{"formula": "Pd2Cu3", "sg": "C2/m", "xc": "MACE-MPA-0 (machine-learned potential)", "remark": "without LO-TO splitting", "highest Γ-point phonon frequency [cm^-1]": 202}
{"formula": "SbS", "sg": "P-3m1", "case": "shear strain of +0.75% between the [11-20] and [0001] directions", "xc": "r2SCAN+D3(BJ)", "remark": "without LO-TO splitting", "highest Γ-point phonon frequency [cm^-1]": 279}
{"formula": "PbGe2SeTe2", "sg": "P3m1", "xc": "HSE06", "calculated min. direct gap [eV]": 1.038}
{"formula": "BiSBr", "sg": "P3m1", "xc": "r2SCAN+D3(BJ)", "remark": "without LO-TO splitting", "highest Γ-point phonon frequency [cm^-1]": 259, "measured": "BiSBr (Pnma): highest zone-centre phonon 287 cm⁻¹ (at room temperature, by Raman spectroscopy, on crystals)"}
{"formula": "CaZrHf2O7", "sg": "C2", "xc": "PBEsol", "lowest zone-center optical phonon frequency (negative if imaginary) [cm^-1]": 43.77}
{"formula": "Rh2Al3", "sg": "I4/mmm", "xc": "LDA", "mean density of states in a window of roughly ±0.4 eV centred on EF [states/eV per atom]": 0.470}
{"formula": "ZnIn2SeS3", "sg": "Cm", "xc": "SevenNet-0 (machine-learned potential)", "remark": "without LO-TO splitting", "highest Γ-point phonon frequency [cm^-1]": 283}
{"formula": "In4Al2AsSb5", "sg": "P3m1", "case": "-1% biaxial strain parallel to (0001)", "xc": "r2SCAN", "remark": "without LO-TO splitting", "highest Γ-point phonon frequency [cm^-1]": 321}
{"formula": "CaSn2Sb", "sg": "P4/mmm", "case": "-4.5% biaxial strain parallel to (001)", "xc": "LDA", "remark": "doubtful", "average electron speed at the Fermi level [10⁵ m/s]": 8.489, "energy difference ΔE with respect to the unstrained lattice [meV atom⁻¹]": 31.05}
{"formula": "SrPt3Sn2", "sg": "P6/mmm", "xc": "optB88-vdW", "ΔHf [eV atom⁻¹]": -0.63}
{"formula": "In2AlGaB2As6", "sg": "P1", "xc": "PET-OMat-S (machine-learned potential)", "remark": "without LO-TO splitting", "highest Γ-point phonon frequency [cm^-1]": 590}
{"formula": "MgAl2Se2S2", "sg": "P2", "xc": "LDA", "hole conductivity effective mass (directional harmonic mean) [m_0]": 1.007, "highest Γ-point phonon frequency of the simulation cell [cm^-1]": 462.9, "mixing enthalpy with respect to P-42m MgAl2Se4 and P-42m MgAl2S4 [meV atom⁻¹]": 2.533}
{"formula": "CaSc2Au3", "sg": "P4/mmm", "xc": "PBEsol", "mean density of states in a window of roughly ±0.2 eV centred on EF [states/eV per atom]": 0.692, "shear modulus (VRH average) [GPa]": 31.87, "isotropic Young's modulus in the Voigt–Reuss–Hill (VRH) scheme [GPa]": 85.45, "elastic tensor component C11 [GPa]": 114.7, "elastic tensor component C12 [GPa]": 76.62, "elastic tensor component C13 [GPa]": 70.99}
{"formula": "Y2In2AlN5", "sg": "R-3m", "xc": "PET-OMat-S (machine-learned potential)", "shear modulus (VRH average) [GPa]": 75.02, "isotropic Young's modulus in the Voigt–Reuss–Hill (VRH) scheme [GPa]": 194.9, "elastic tensor component C11 [GPa]": 280.2, "elastic tensor component C12 [GPa]": 122.8, "elastic tensor component C13 [GPa]": 82.18, "elastic tensor component C33 [GPa]": 322.1}
{"formula": "RuCo2Ga3", "sg": "P4/mmm", "xc": "PBEsol", "elastic tensor component C33 [GPa]": 316.6, "elastic tensor component C44 [GPa]": 116.4, "Hill-averaged Poisson ratio": 0.299, "speed of sound (longitudinal, polycrystalline) [km s⁻¹]": 5.864, "aggregate shear-wave velocity VS [km s⁻¹]": 3.137, "elastic Debye temperature θD [K]": 454.0}
{"formula": "SrYAg2", "sg": "P4/mmm", "xc": "optB88-vdW", "average electron speed at the Fermi level [10⁵ m/s]": 4.472, "intraband plasma frequency ωp (isotropic average) [eV]": 4.672, "unscreened plasma energy in the basal plane [eV]": 4.870, "ħω_p,c [eV]": 4.247, "orientationally averaged ρλ figure of merit [10⁻¹⁶ Ω m²]": 11.93, "ρλ perpendicular to the c-axis [10⁻¹⁶ Ω m²]": 11.21}